Computed values

Task: estimate the HSE06+D3(BJ) result for HSbS2 (C2/m) (biaxial ε_∥ = +0.8%, (010) plane).
Answer: calculated smallest direct gap 2.196 eV, energy relative to the unstrained cell 0.435 meV/atom and mean in-plane stress, positive in tension 0.411 GPa

Q: What does HSE06 hybrid DFT give for Sc2InGaN4 (P3m1) (-0.8% [0001] uniaxial strain)?
A: The calculated smallest direct gap is 2.479 eV.

Q: What does GGA-PBEsol give for In2GaAlSbAs3 (P1)?
A: The bulk modulus is 58 GPa.

Task: estimate the r2SCAN meta-GGA result for Hg3ZnSTe3 (R3m) (remark: without LO-TO splitting).
Answer: top optical phonon 269 cm-1

Q: What does AM05 give for InGe (P4/mmm)?
A: The volume is 22.1 Å³/atom.

Measurements on unstrained HfO2 (P21/c) find a band gap of 5.9 eV.
Q: What does GW (G0W0@r²SCAN) give for ferroelectric orthorhombic hafnium(IV) oxide (-4.5% [001] uniaxial strain)?
A: The calculated band gap is 6.18 eV.

Q: What does PET-OMat-S (machine-learned potential) give for Ti4NbVSi4 (P4/m)?
A: The bulk modulus is 157 GPa.

Task: estimate the RPA@r²SCAN result for V2ZnN (R-3m).
Answer: energy of formation -0.65 eV/atom

Q: What does HSE06 hybrid DFT give for Sr3TiAl2O9 (P-3m1)?
A: The elastic constant C33 is 318.4 GPa, the elastic constant C44 is 95.29 GPa, the Poisson's ratio (Hill average) is 0.261, the longitudinal speed of sound in a polycrystal is 7.797 km/s, the transverse speed of sound in a polycrystal is 4.433 km/s and the elastic Debye temperature is 655.5 K.

Q: What does PET-OMAD-S (machine-learned potential) give for PdAg (Pmmn)?
A: The energy of formation is -0.02 eV/atom.

Task: estimate the r2SCAN meta-GGA result for Rb2SeO2F4 (I4/m) (cell parameters taken from Rb2TeO2F4) (remark: without LO-TO splitting).
Answer: top optical phonon 851 cm-1

Q: What does r2SCAN meta-GGA give for Ca2Os2Ge2C (C2/m) (+3.6% shear strain between [010] and [001]) (remark: without LO-TO splitting)?
A: The top optical phonon is 936 cm-1.